DFT results

compound  space group  measured  functional  V/N [Å³ per atom]
tetragonal thallium terbium telluride TlTbTe4  P4/nbm  -  r2SCAN  34
monoclinic titanium niobium telluride TiNb2Te6  C2/m  -  rev-vdW-DF2  26
orthorhombic C8O4Se2  Pnnm  volume 15.39 Å³/atom (diffraction)  r²SCAN+rVV10  15
Mg4Ni  I4/m  -  revTPSS  19